DFT results

crystal, space group, functional, remark, result, experimental value
monoclinic LiCuMnS₂, P2₁/m, DFT-PBE, -, "maximum local magnetic moment 3.58 Bohr magnetons; magnetic polarization J 0.00 T; lowest energy among non-FM spin configurations, referenced to FM -364 meV per magnetic atom", -
cubic TaCoRhAl, F-43m, DFT-r2SCAN, -, "maximum local magnetic moment 1.63 Bohr magnetons; magnetic polarization J 0.41 T; absolute spin polarisation at the Fermi level 100 %; lowest energy among non-FM spin configurations, referenced to FM 16 meV per magnetic atom", -
orthorhombic Mo₂FeB, Cmcm, DFT-PBE, -, "maximum local magnetic moment 0.65 Bohr magnetons; magnetic polarization J 0.00 T; absolute spin polarisation at the Fermi level 0.0 %; lowest energy among non-FM spin configurations, referenced to FM -3 meV per magnetic atom", -
monoclinic LiEuO₂, P2₁/c, DFT-r2SCAN, -, "maximum local magnetic moment 5.94 Bohr magnetons; magnetic polarization J 1.27 T; lowest energy among non-FM spin configurations, referenced to FM 6 meV per magnetic atom", -
trigonal Cs₁₃Fe₂O₅, P321, DFT-r2SCAN, -, "maximum local magnetic moment 3.47 Bohr magnetons; magnetic polarization J 0.00 T; absolute spin polarisation at the Fermi level 0.0 %; lowest energy among non-FM spin configurations, referenced to FM -312 meV per magnetic atom", -
CoMoTeO6, P21212, r2SCAN+rVV10, -, "maximum local magnetic moment 2.53 Bohr magnetons; magnetic polarization J 0.00 T; lowest energy among non-FM spin configurations, referenced to FM -8 meV per magnetic atom", "ordered moment 3.59 μB (for Co, 2 K, powder neutron diffraction)"
orthorhombic K₄CrAgAs₂, Pmma, DFT-r2SCAN, -, "maximum local magnetic moment 3.76 Bohr magnetons; magnetic polarization J 0.00 T; lowest energy among non-FM spin configurations, referenced to FM -119 meV per magnetic atom", -
Li3Gd5Pt3Te9, P31m, r2SCAN+rVV10, the magnetic order is undecided, maximum local magnetic moment 7.02 Bohr magnetons; magnetic polarization J 0.43 T, -
NaNiTiF7, Imma, DFT-r2SCAN, -, "maximum local magnetic moment 1.70 Bohr magnetons; magnetic polarization J 0.00 T; lowest energy among non-FM spin configurations, referenced to FM -12 meV per magnetic atom", -
monoclinic VCl₂·2H₂O, P2₁, r2SCAN+rVV10, -, "maximum local magnetic moment 2.18 Bohr magnetons; magnetic polarization J 0.00 T; lowest energy among non-FM spin configurations, referenced to FM -142 meV per magnetic atom", -
LiSc3Al2, P4/nmm, DFT-r2SCAN, -, "maximum local magnetic moment 0.12 Bohr magnetons; magnetic polarization J 0.02 T; absolute spin polarisation at the Fermi level 21 %; lowest energy among non-FM spin configurations, referenced to FM 2 meV per magnetic atom", -
orthorhombic vanadium(III) phosphate, Cmcm, DFT-PBE, -, "maximum local magnetic moment 1.46 Bohr magnetons; magnetic polarization J 0.00 T; lowest energy among non-FM spin configurations, referenced to FM -46 meV per magnetic atom", "ordered moment 0.8 μB (for V, at 2 K, by neutron diffraction, on a powder)"